We ran r²SCAN on the (0001) surface of beta-Ge3N4 in P63/m (6.2 Å film) and found that its surface energy is 2.19 J/m².
When a neutral La vacancy (site 2 of 2) in SrLa2P2Cl2 in Cc (28-atom cell, from the pure elements) is calculated with WC (remark: doubtful: it includes the strain energy of another functional's geometry), the defect formation energy is 4.02 eV.
We ran GGA-PBEsol on the (100) surface plane of Ga3AsSb2 in I-4m2 (6.3 Å thick) and found that its surface energy is 0.61 J/m².
When the (110) surface of CoCuAl2 in P4/mmm (10.2 Å film) is calculated with GGA-PBEsol, the density of states within about 0.2 eV of the Fermi level is 0.479 states/eV per atom and the largest spin moment on one atom is 0.564 μB.
We ran revPBE+D3(BJ) on a sheet of InGaSe2 in R3m (3 layers) (remark: doubtful) and found that its electron affinity is 4.11 eV.
We ran GGA-PBE on CoNiGeSi in Pmc21 and found that its volume is 12.8 Å³ per atom.
When the (010) surface plane of MgCdHgTe3 in Imm2 (4.6 Å thick) is calculated with GGA-PBEsol, the surface energy is 0.23 J/m².
When a Ru-on-Pt substitution (next to 5 Al, 3 Cu and 3 Pt) in Pt2CuAl2 in P3m1 (1/12 substitution) is calculated with MACE-MPA-0 (machine-learned potential), the substitution energy is 1.43 eV.
When a N-on-O substitution (next to 1 Ti and 2 Zr) in ZrTiO4 in Pmc21 (1/16 substitution) is calculated with GGA-PBEsol, the lattice constant a is 3.881 Å, the lattice constant b is 9.289 Å, the lattice constant c is 6.173 Å, the mean distance from the doped site to its 3 nearest neighbours is 2.057 Å and the change in volume per atom is 0.769 %.
When the (100) surface of NaYZnN2 in I4mm (5.3 Å film) is calculated with GGA-PBE, the mean distance to the nearest neighbour is 2.006 Å, the distance between the film's outermost nuclei is 3.833 Å and the shortest distance between two atoms is 1.802 Å.
When the (001) surface plane of HfZrO4 in P21/c (10.7 Å thick) is calculated with LDA, the ionization potential is 6.86 eV.
When Te substituting for As in Sr4As2O in I4/mmm (1 in 10) is calculated with PET-OMat-S (machine-learned potential), the substitution energy is -0.62 eV.
When Cd substituting for Li in LiHg3 in P63/mmc (under +1.2% of biaxial strain in the (0001) plane, 1 in 6) is calculated with r²SCAN, the density of states within about 0.4 eV of the Fermi level is 0.268 states/eV per atom.
When a sheet of Ga2Te2ClI in P2/m (layer count 3) is calculated with HSE06@PBE, the computed smallest direct gap is 2.461 eV.
When 211 MAX phase V2AlC is calculated with GGA-PBE, the density of states within about 0.2 eV of the Fermi level is 0.548 states/eV per atom.
We ran GGA-PBEsol on a Ge-on-Si substitution (next to 2 Pd, 5 Si, 2 Ti and 3 Zr) in Zr2TiPdSi4 in Pm (doped with 6.25% germanium) and found that its density of states within about 0.4 eV of the Fermi level is 0.437 states/eV per atom.
We ran GGA-PBEsol on ScAl2InO6 in R3 and found that its density is 5.148 g/cm³, its mean distance to the nearest neighbour is 1.925 Å, its lattice constant a is 5.110 Å, its lattice constant c is 13.25 Å, its mean distance from In to its 6 nearest neighbours is 2.193 Å and its mean distance from Al to its 6 nearest neighbours is 1.931 Å.
When an As-on-Se substitution (site 4 of 5) in HfSSe in P3m1 (doped with 20% arsenic) is calculated with GGA-PBE, the computed gap between filled and empty levels is 0.000 eV.
We ran AM05 on a neutral Te vacancy (site 1 of 3) in GeSc2SeTe3 in Imm2 (35-atom simulation cell) and found that its computed widest gap near the Fermi level is 0.341 eV and its computed gap between filled and empty levels is 0.341 eV.
When α-Ti2O3 is calculated with SevenNet-0 (machine-learned potential), the volume is 10.6 Å³ per atom. Experiment gives it a volume of 10.44 Å³/atom (diffraction).
We ran RPBE on the (0001) surface plane of LiAg2 in P-3m1 (6.8 Å thick) and found that its surface energy is 0.40 J/m².
We ran RPBE on the (100) surface plane of matlockite (PbFCl) (4.1 Å thick) and found that its surface energy is 0.14 J/m².
When the (11-20) surface plane of HfMoN2 in P-6m2 (8.8 Å thick) is calculated with GGA-PBE, the density of states within about 0.2 eV of the Fermi level is 0.432 states/eV per atom.
When substitutional Bi in Se in P3121 (1/27 substitution) is calculated with PBE+D3(BJ), the substitution energy is -0.05 eV.